Q: What does HSE06@PBE give for an ultrathin sheet of 2H-WSSe (1 monolayer)?
A: The theoretical electronic band gap is 2.4 eV.
In experiments on WSSe (P3m1), the optical gap is 1.89 eV (film, 1 layer, 4 K, reflectance contrast and photoluminescence).

Task: estimate the DFT (PBEsol) result for a (11-20)-oriented MgCd3SSe3 surface in R3m (8.5 Å thick).
Answer: surface formation energy 0.4 J/m^2

Task: estimate the rev-vdW-DF2 result for a sheet of GeSb2Se4 in R3m (1 layer).
Answer: cleavage energy Ecl 0.4 J/m^2

Task: estimate the DFT (PBEsol) result for a (10-10)-oriented NiFe surface in R-3m (5.7 Å thick).
Answer: work function 4.7 eV

Task: estimate the DFT (PBE) result for a neutral lead-site vacancy (next to 3 Ge and 1 Si) in PbSiGe2 in P3m1 (supercell of 32 atoms) (remark: doubtful).
Answer: electronic density of states near the Fermi level (within about 0.4 eV) 0.264 states/eV per atom

Q: What does r2SCAN meta-GGA give for a neutral tungsten-site vacancy in NbWS3Te in P3m1 (supercell of 24 atoms)?
A: The electronic density of states near the Fermi level (within about 0.4 eV) is 0.760 states/eV per atom.

Q: What does DFT (PBE) give for InGaAl2O6 in Cm?
A: The theoretical density is 4.973 g/cc, the average nearest-neighbour interatomic distance is 1.867 Å, the lattice parameter a is 12.51 Å, the unit-cell parameter b is 3.102 Å, the c lattice constant is 5.901 Å and the β angle of the conventional unit cell is 102.8 °.

Q: What does MACE-MPA-0 (machine-learned potential) give for PtNiGeSi in P21/m?
A: The lowest zone-center optical phonon frequency (negative if imaginary) is 76.44 1/cm.

Task: estimate the DFT (PBE) result for a (010)-oriented NiCu5 surface in C2/m (5.4 Å thick).
Answer: work function 4.7 eV

Task: estimate the DFT (PBE) result for a (11-20)-oriented TiWN2 surface in P-6m2 (8.5 Å thick).
Answer: work function 4.3 eV

Task: estimate the DFT (PBE) result for monoclinic ZrO2 in P21/c.
Answer: theoretical lowest direct band-gap energy E_dir 3.703 eV
Experimentally, it has a smallest direct gap of 5.3 eV (monoclinic, electron energy loss spectroscopy).

Task: estimate the DFT (PBEsol) result for the (110) surface of CoAgAl2 in P4/mmm (8.1 Å film).
Answer: work function 4.8 eV

Task: estimate the rev-vdW-DF2 result for an ultrathin sheet of Hf3ZrS5Se3 in Pm (1 monolayer).
Answer: average electron effective mass 0.35 m0

Task: estimate the PET-OMat-S+D3(BJ) (machine-learned potential) result for the (010) surface of CaMgSi in Pnma (6.6 Å film).
Answer: surface formation energy 1.3 J/m^2

Task: estimate the rVV10 result for substitutional nitrogen in C in Fmmm (site fraction 1/48).
Answer: theoretical energy gap between occupied and unoccupied states 0.000 eV

Task: estimate the PET-OMAD-S (machine-learned potential) result for ZnSnSb2 in I-42d.
Answer: volume per atom 31 Å³/atom

Q: What does DFT (PBE) give for neutral interstitial copper in CuAu-I Ga0.5Al0.5As (supercell of 32 atoms)?
A: The maximum displacement of a host atom from its unrelaxed position is 0.084 Å.

Task: estimate the r2SCAN meta-GGA result for neutral zirconium on the titanium site in HfZrTiN3 in P3m1 (24-atom cell, μi = μi(pure element)).
Answer: energy of formation 0.1 eV

Task: estimate the PBE+D4 result for a (11-20)-oriented Al2CS surface in R-3m (8.0 Å thick).
Answer: work function 4.8 eV

Task: estimate the DFT (PBE) result for a cadmium-on-iron substitution in KFeTe2 in C2/c (+3% biaxial strain in the (010) plane, 1/8 doping) (remark: doubtful: the moment doesn't fit the electron count, so bands are partly filled on this k-mesh).
Answer: theoretical maximum bandgap in the neighbourhood of the Fermi energy 0.269 eV and theoretical energy gap between occupied and unoccupied states 0.000 eV

Q: What does DFT-LDA give for a bromine-on-sulfur substitution in a sheet of WS2 (site fraction 1/24) (remark: doubtful)?
A: The work function is 4.3 eV.

Task: estimate the HSE06@PBE result for a sheet of Sb4S3Te3 in C2/m (2 layers).
Answer: theoretical lowest direct band-gap energy E_dir 0.642 eV

Q: What does DFT-LDA give for a zinc-on-aluminum substitution in Hf2CuAl3 in R-3m (site fraction 1/12)?
A: The electronic density of states near the Fermi level (within about 0.4 eV) is 0.727 states/eV per atom.

Q: What does r2SCAN meta-GGA give for a (100)-oriented orthorhombic PdSe2 surface (6.3 Å thick)?
A: The electronic density of states near the Fermi level (within about 0.2 eV) is 0.224 states/eV per atom.

Q: What does r2SCAN meta-GGA give for Pd substituting for Ti in rutile TiO2 in P42/mnm (12.5% Pd)?
A: The lattice parameter a is 4.601 Å, the c lattice constant is 2.975 Å, the doped-site bond distance d_avg, averaged over the 6 nearest neighbours is 1.996 Å and the ΔV/V (per-atom volumes) is 0.429 %.

Task: estimate the optB88-vdW result for an ultrathin sheet of BiSbTe3 in P2/m (1 monolayer) (remark: doubtful: it includes the strain energy of another functional's geometry).
Answer: formation enthalpy -0.1 eV/atom

Task: estimate the DFT (PBEsol) result for a neutral In vacancy in Mg2In3AlO8 in R-3m (28-atom cell, from the pure elements).
Answer: energy of formation 8.3 eV

Q: What does MS2 give for Ba substituting for Cs in CsHg2 in Fd-3m (1 in 8) (remark: doubtful: it includes the strain energy of another functional's geometry)?
A: The substitutional energy is -0.7 eV.

Task: estimate the PET-OMat-S (machine-learned potential) result for a tantalum-on-niobium substitution in NbWS2Se2 in P-6m2 (site fraction 1/4) (remark: doubtful: it includes the strain energy of another functional's geometry).
Answer: substitutional energy 0.0 eV

Q: What does HSE06@PBE give for ordered Cd0.25Zn0.75O in P3m1?
A: The theoretical maximum bandgap in the neighbourhood of the Fermi energy is 1.745 eV and the theoretical energy gap between occupied and unoccupied states is 1.745 eV.
Measurements on Cd0.25Zn0.75O (alloy, P63mc) find a band gap of 2.46 eV (film, near-band-edge luminescence).

Task: estimate the PBE+D3 result for a (010)-oriented MgCd2Te3 surface in Imm2 (13.7 Å thick).
Answer: ionisation energy 5.5 eV

Task: estimate the CHGNet 0.3.0+D3(BJ) (machine-learned potential) result for corundum-type Ga2O3.
Answer: volume per atom 10 Å³/atom
Experiment gives Ga2O3 (C2/m) a volume of 10.44 Å³/atom (273 K, diffraction).